Relaxed structures from a DFT study of Li on Sb's site in Sb2Te3 (R-3m)

They can include metastable forms and reference structures, such as a clean host or a free molecule. Learned potentials proposed many of the starting structures, and made any amorphous part.

A periodic cell (LiSb19Te30, charge -2), relaxed in r2SCAN+rVV10:
50
Lattice="10.7161 -3.7122 0 -4.2864 2.4748 -10.3073 0 14.8487 0" pbc="T T T"
Te 0.03 2.467 -10.306
Sb -2.168 8.656 -8.363
Sb 2.126 8.679 -8.359
Sb 6.424 8.657 -8.358
Li 2.142 1.22 -8.317
Sb 6.391 1.197 -8.27
Sb 0.041 4.914 -8.303
Sb 4.227 4.902 -8.325
Sb 0.002 12.445 -8.319
Sb 4.291 12.431 -8.312
Sb -2.073 16.054 -8.323
Te 4.237 0.04 -6.694
Te 2.111 3.652 -6.737
Te 4.251 7.432 -6.679
Te -0.042 7.456 -6.652
Te -2.185 11.149 -6.662
Te 6.413 11.137 -6.668
Te 0.014 14.877 -6.707
Te -2.137 3.716 -6.6
Te 6.388 3.726 -6.622
Te 2.115 11.187 -6.635
Te 6.465 -1.249 -3.711
Te 8.591 2.449 -3.68
Te 0.037 2.465 -3.668
Te 2.159 6.18 -3.659
Te 6.44 6.179 -3.678
Te 0.026 9.892 -3.681
Te 4.315 9.904 -3.675
Te 8.602 9.9 -3.687
Te 2.17 13.607 -3.692
Te 4.325 2.455 -3.647
Sb 8.599 -2.461 -1.982
Sb 6.453 1.226 -1.967
Sb 4.27 4.968 -1.959
Sb 8.547 4.965 -1.999
Sb 2.127 8.63 -1.971
Sb -0.001 12.397 -1.985
Sb 4.306 12.382 -1.992
Sb 2.192 1.225 -1.917
Sb -0.037 4.914 -1.915
Sb 6.448 8.729 -1.937
Te 0.004 0.008 -0.013
Te 8.542 -0.021 0
Te 2.132 3.72 -0.017
Te 6.429 3.719 -0.006
Te 10.703 3.71 -0.025
Te 4.278 7.43 -0.001
Te 8.564 7.426 -0.017
Te 2.146 11.155 -0.008
Te 6.442 11.176 -0.017

A periodic cell (LiSb37Te57, charge -2), relaxed in r2SCAN+rVV10:
95
Lattice="-4.2864 9.8991 -10.3073 -15.0026 3.7122 0 -4.2864 12.3739 10.3073" pbc="T T T"
Te -4.292 9.898 -10.294
Sb -17.161 12.369 -8.341
Sb -12.864 12.377 -8.34
Sb -8.586 12.381 -8.344
Te -4.287 7.415 -6.654
Te -15.001 11.14 -6.655
Te -10.715 11.145 -6.656
Te -6.435 11.144 -6.659
Te -17.148 14.85 -6.657
Te -12.862 14.842 -6.657
Te -8.573 14.874 -6.631
Te -12.876 17.309 -3.653
Te -10.716 6.188 -3.638
Te -6.417 6.188 -3.624
Te -17.146 9.908 -3.628
Te -12.856 9.904 -3.634
Te -8.564 9.907 -3.628
Te -4.281 9.905 -3.633
Te -15.01 13.612 -3.612
Te -10.71 13.607 -3.639
Te -6.427 13.616 -3.627
Te -17.148 17.309 -3.608
Te -8.564 17.325 -3.634
Sb -12.86 4.955 -1.964
Sb -14.991 8.663 -1.951
Sb -10.695 8.679 -1.954
Sb -10.731 16.066 -1.952
Sb -12.87 19.766 -1.97
Sb -8.588 19.801 -1.96
Sb -8.551 4.96 -1.95
Sb -4.268 5.02 -1.898
Sb -6.396 8.68 -1.926
Sb -17.125 12.38 -1.932
Sb -12.815 12.386 -1.941
Sb -8.516 12.359 -1.904
Sb -19.279 16.085 -1.929
Sb -15.033 16.06 -1.892
Sb -6.432 16.086 -1.946
Sb -17.132 19.806 -1.941
Te -10.72 3.707 0.003
Te -6.434 3.712 -0.001
Te -2.142 3.715 0.006
Te -12.858 7.421 0.003
Te -8.569 7.422 0.008
Te -4.291 7.472 0.018
Te -15 11.135 0.01
Te -10.706 11.13 0.002
Te -6.392 11.105 0.015
Te -17.186 14.821 0.031
Te -12.838 14.835 0.018
Te -8.574 14.847 0.004
Te -19.289 18.553 0.022
Te -14.995 18.568 0.024
Te -10.721 18.556 0.016
Te -21.436 22.273 0.015
Te -17.147 22.27 0.013
Te -12.859 22.275 0.015
Sb -15.018 6.191 1.966
Sb -10.715 6.179 1.968
Sb -6.429 6.253 2.025
Sb -12.853 9.888 1.967
Sb -8.507 9.861 2.02
Li -4.289 9.88 2.007
Sb -17.157 9.964 2.011
Sb -15.073 13.55 2.03
Sb -10.71 13.58 1.974
Sb -6.384 13.55 2.016
Sb -17.226 17.266 2.024
Sb -12.901 17.287 1.967
Sb -8.587 17.292 1.971
Sb -19.302 21.021 1.975
Sb -15.028 21.016 1.975
Sb -10.738 21.015 1.968
Te -14.997 8.668 3.646
Te -10.715 8.658 3.642
Te -6.396 8.67 3.624
Te -17.192 12.396 3.605
Te -19.291 16.011 3.592
Te -8.547 12.342 3.688
Te -12.839 12.359 3.66
Te -15.02 16.059 3.677
Te -10.717 16.061 3.655
Te -6.43 16.07 3.655
Te -17.146 19.796 3.663
Te -12.867 19.78 3.655
Te -14.991 11.124 6.688
Te -10.72 11.129 6.668
Te -6.431 11.143 6.672
Te -17.151 14.844 6.669
Te -12.859 14.847 6.672
Te -8.571 14.86 6.681
Te -19.294 18.573 6.671
Sb -14.996 13.609 8.353
Sb -10.689 13.639 8.357
Sb -6.44 13.639 8.362

A periodic cell (LiSb37Te57, charge -2), relaxed in r2SCAN+rVV10:
95
Lattice="-4.2864 9.8991 -10.3073 -15.0026 3.7122 0 -4.2864 12.3739 10.3073" pbc="T T T"
Te -4.29 9.895 -10.296
Sb -17.156 12.375 -8.323
Sb -12.859 12.385 -8.315
Sb -8.577 12.384 -8.328
Te -4.293 7.417 -6.618
Te -15.007 11.143 -6.614
Te -10.718 11.144 -6.617
Te -6.44 11.143 -6.62
Te -17.156 14.851 -6.614
Te -12.864 14.854 -6.613
Te -8.577 14.875 -6.591
Te -10.713 6.185 -3.679
Te -6.416 6.191 -3.66
Te -17.147 9.911 -3.657
Te -12.852 9.901 -3.676
Te -8.558 9.904 -3.664
Te -4.281 9.902 -3.666
Te -15.009 13.615 -3.652
Te -10.709 13.607 -3.667
Te -6.418 13.604 -3.66
Te -8.571 17.324 -3.683
Te -17.145 17.309 -3.648
Te -12.882 17.303 -3.648
Sb -12.867 4.948 -1.986
Sb -8.557 4.955 -1.968
Sb -15.001 8.658 -1.971
Sb -10.699 8.67 -1.973
Sb -12.825 12.375 -1.961
Sb -10.735 16.056 -1.966
Sb -6.444 16.081 -1.973
Sb -17.145 19.801 -1.967
Sb -12.879 19.759 -1.984
Sb -8.597 19.791 -1.987
Sb -4.279 5.018 -1.907
Sb -6.403 8.675 -1.936
Sb -8.514 12.347 -1.911
Sb -17.134 12.388 -1.938
Sb -19.276 16.073 -1.938
Sb -15.037 16.056 -1.911
Te -10.719 3.707 0.005
Te -6.434 3.706 -0.006
Te -2.141 3.709 0.001
Te -12.857 7.423 0.004
Te -8.573 7.417 0.008
Te -4.291 7.468 0.016
Te -15.004 11.138 0.015
Te -10.714 11.132 -0.003
Te -6.393 11.111 0.015
Te -17.19 14.819 0.027
Te -12.843 14.838 0.013
Te -8.569 14.846 0.003
Te -19.29 18.557 0.022
Te -14.996 18.56 0.018
Te -10.722 18.554 0.019
Te -21.433 22.27 0.016
Te -17.147 22.271 0.016
Te -12.857 22.279 0.017
Sb -15.011 6.193 1.985
Sb -10.711 6.185 1.992
Sb -6.416 6.259 2.041
Sb -12.847 9.893 1.991
Sb -8.497 9.864 2.04
Li -4.278 9.893 2.031
Sb -17.15 9.97 2.036
Sb -15.071 13.566 2.038
Sb -10.705 13.588 1.991
Sb -6.375 13.562 2.037
Sb -17.217 17.268 2.033
Sb -12.892 17.295 1.984
Sb -8.579 17.298 1.988
Sb -19.295 21.031 1.993
Sb -15.018 21.017 1.989
Sb -10.728 21.02 1.981
Te -6.388 8.68 3.631
Te -17.179 12.392 3.643
Te -19.291 16.034 3.637
Te -15.001 8.663 3.69
Te -10.713 8.656 3.69
Te -8.55 12.344 3.717
Te -12.85 12.366 3.691
Te -15.029 16.064 3.716
Te -10.719 16.066 3.693
Te -6.435 16.076 3.695
Te -17.149 19.795 3.695
Te -12.867 19.785 3.693
Te -14.991 11.126 6.638
Te -10.716 11.124 6.634
Te -6.425 11.123 6.626
Te -17.149 14.841 6.621
Te -12.851 14.844 6.632
Te -8.569 14.855 6.642
Te -19.29 18.571 6.631
Sb -15.002 13.605 8.329
Sb -10.694 13.637 8.341
Sb -6.448 13.628 8.335

A periodic cell (LiSb19Te30, charge -2), relaxed in HSE06:
50
Lattice="10.7161 -3.7122 0 -4.2864 2.4748 -10.3073 0 14.8487 0" pbc="T T T"
Te 0.033 2.464 -10.305
Sb -2.162 8.651 -8.369
Sb 2.132 8.674 -8.367
Sb 6.425 8.656 -8.364
Li 2.147 1.22 -8.313
Sb 6.39 1.185 -8.277
Sb 0.044 4.902 -8.311
Sb 4.225 4.899 -8.33
Sb 0.011 12.448 -8.327
Sb 4.3 12.432 -8.32
Sb -2.067 16.043 -8.331
Te 2.119 3.669 -6.765
Te 4.257 0.015 -6.73
Te 6.393 3.713 -6.657
Te -0.025 7.449 -6.684
Te 4.257 7.428 -6.703
Te -2.174 11.149 -6.692
Te 6.416 11.132 -6.692
Te 2.126 11.184 -6.667
Te 0.011 14.859 -6.741
Te -2.132 3.711 -6.638
Te 6.453 -1.247 -3.674
Te 0.01 9.898 -3.655
Te 0.02 2.473 -3.633
Te 4.312 2.462 -3.627
Te 8.583 2.457 -3.646
Te 2.157 6.191 -3.63
Te 6.436 6.177 -3.648
Te 4.309 9.914 -3.64
Te 8.594 9.909 -3.648
Te 2.166 13.614 -3.65
Sb 8.598 -2.452 -1.971
Sb 6.449 1.23 -1.962
Sb 4.263 4.971 -1.954
Sb 8.539 4.971 -1.991
Sb 2.117 8.633 -1.968
Sb 0 12.401 -1.975
Sb 4.304 12.383 -1.984
Sb 2.196 1.231 -1.906
Sb -0.044 4.907 -1.902
Sb 6.442 8.739 -1.928
Te -0.002 0.01 -0.021
Te 8.544 -0.018 0
Te 2.133 3.724 -0.024
Te 6.43 3.717 -0.007
Te -0.003 7.425 -0.029
Te 4.277 7.423 -0.008
Te 8.563 7.426 -0.023
Te 2.146 11.155 -0.009
Te 6.439 11.178 -0.017

A periodic cell (LiSb19Te30, charge -1, net moment 1 μB), relaxed in HSE06:
50
Lattice="10.7161 -3.7122 0 -4.2864 2.4748 -10.3073 0 14.8487 0" pbc="T T T"
Te 0.027 2.464 -10.304
Sb -2.174 8.65 -8.359
Sb 2.123 8.669 -8.357
Li 2.152 1.223 -8.293
Sb 6.386 1.184 -8.259
Sb 0.037 4.903 -8.3
Sb 4.215 4.902 -8.312
Sb 6.419 8.653 -8.347
Sb 0 12.436 -8.316
Sb 4.3 12.424 -8.311
Sb -2.074 16.042 -8.317
Te 4.27 0.005 -6.714
Te 2.114 3.687 -6.746
Te 4.253 7.434 -6.679
Te -0.032 7.455 -6.67
Te -2.178 11.146 -6.667
Te 6.417 11.124 -6.672
Te 2.125 11.19 -6.659
Te 0.013 14.849 -6.733
Te -2.127 3.705 -6.622
Te 6.395 3.717 -6.636
Te 6.451 -1.252 -3.691
Te 8.581 2.45 -3.659
Te 6.435 6.169 -3.677
Te 0.014 9.895 -3.665
Te 4.305 9.916 -3.666
Te 8.601 9.9 -3.671
Te 2.171 13.617 -3.667
Te 0.018 2.482 -3.641
Te 4.307 2.463 -3.646
Te 2.152 6.205 -3.641
Sb 8.601 -2.456 -1.986
Sb 6.449 1.232 -1.979
Sb 4.264 4.971 -1.966
Sb 8.54 4.973 -2.008
Sb 2.121 8.639 -1.969
Sb 6.447 8.734 -1.951
Sb 0.01 12.405 -1.98
Sb 4.313 12.386 -1.996
Sb 2.203 1.233 -1.914
Sb -0.039 4.916 -1.905
Te 0.002 0.019 -0.022
Te 8.55 -0.014 -0.002
Te 2.137 3.732 -0.027
Te 6.427 3.711 -0.01
Te 0.001 7.436 -0.031
Te 4.282 7.417 -0.013
Te 8.566 7.425 -0.031
Te 2.143 11.161 -0.005
Te 6.443 11.158 -0.026

A periodic cell (LiSb19Te30, charge -2), relaxed in DD-RSH-CAM:
50
Lattice="10.7161 -3.7122 0 -4.2864 2.4748 -10.3073 0 14.8487 0" pbc="T T T"
Te 0.037 2.46 -10.303
Te 4.253 2.453 -10.304
Sb -2.164 8.652 -8.361
Sb 2.131 8.676 -8.358
Sb 6.424 8.657 -8.356
Li 2.146 1.221 -8.305
Sb 6.389 1.19 -8.268
Sb 0.044 4.904 -8.302
Sb 4.226 4.899 -8.322
Sb 0.011 12.447 -8.319
Sb 4.295 12.431 -8.312
Sb -2.069 16.048 -8.323
Te 4.242 0.027 -6.704
Te 2.116 3.654 -6.738
Te -0.029 7.45 -6.653
Te 4.253 7.427 -6.675
Te -2.175 11.149 -6.661
Te 6.415 11.133 -6.664
Te 0.021 14.868 -6.716
Te -2.135 3.713 -6.604
Te 6.393 3.718 -6.624
Te 2.123 11.182 -6.634
Te 6.455 -1.248 -3.709
Te 0.027 2.473 -3.663
Te 4.316 2.462 -3.655
Te 8.587 2.456 -3.677
Te 2.154 6.186 -3.659
Te 6.437 6.179 -3.679
Te 0.014 9.898 -3.686
Te 4.311 9.911 -3.672
Te 8.596 9.907 -3.681
Te 2.169 13.615 -3.684
Sb 8.597 -2.454 -1.982
Sb 6.451 1.228 -1.969
Sb 4.264 4.97 -1.962
Sb 8.542 4.97 -2
Sb 2.12 8.633 -1.977
Sb 0 12.399 -1.985
Sb 4.304 12.383 -1.994
Sb 2.196 1.229 -1.914
Sb -0.043 4.907 -1.911
Sb 6.444 8.737 -1.936
Te 0 0.009 -0.018
Te 2.133 3.721 -0.02
Te 6.429 3.717 -0.006
Te -0.007 7.423 -0.028
Te 4.277 7.427 -0.004
Te 8.562 7.428 -0.021
Te 2.146 11.153 -0.008
Te 6.44 11.184 -0.017

A periodic cell (LiSb19Te30, charge -1, net moment 1 μB), relaxed in DD-RSH-CAM:
50
Lattice="10.7161 -3.7122 0 -4.2864 2.4748 -10.3073 0 14.8487 0" pbc="T T T"
Te 0.032 2.46 -10.304
Te 4.258 2.457 -10.306
Sb -2.175 8.652 -8.35
Li 2.151 1.224 -8.285
Sb 6.384 1.188 -8.251
Sb 0.037 4.905 -8.292
Sb 4.216 4.902 -8.304
Sb 2.122 8.672 -8.349
Sb 6.418 8.654 -8.339
Sb 0 12.435 -8.308
Sb 4.296 12.425 -8.303
Sb -2.075 16.045 -8.31
Te 4.255 0.015 -6.688
Te 2.111 3.672 -6.719
Te 4.249 7.433 -6.652
Te 0.022 14.858 -6.708
Te -2.131 3.706 -6.589
Te 6.394 3.72 -6.604
Te -0.034 7.456 -6.64
Te -2.18 11.146 -6.637
Te 6.415 11.125 -6.644
Te 2.123 11.189 -6.627
Te 6.454 -1.253 -3.724
Te 8.586 2.448 -3.689
Te 0.026 2.482 -3.67
Te 4.309 2.461 -3.672
Te 2.149 6.2 -3.67
Te 6.436 6.17 -3.706
Te 0.017 9.895 -3.694
Te 4.307 9.913 -3.696
Te 8.603 9.899 -3.703
Te 2.172 13.619 -3.698
Sb 8.601 -2.457 -1.997
Sb 6.451 1.23 -1.986
Sb 4.265 4.97 -1.974
Sb 8.543 4.971 -2.016
Sb 2.124 8.639 -1.978
Sb 6.449 8.731 -1.959
Sb 0.01 12.404 -1.989
Sb 4.312 12.385 -2.006
Sb 2.202 1.231 -1.921
Sb -0.038 4.916 -1.913
Te 0.005 0.018 -0.02
Te 2.137 3.73 -0.023
Te 6.426 3.712 -0.009
Te -0.004 7.434 -0.029
Te 4.282 7.421 -0.011
Te 8.566 7.427 -0.028
Te 2.144 11.159 -0.005
Te 6.446 11.165 -0.028
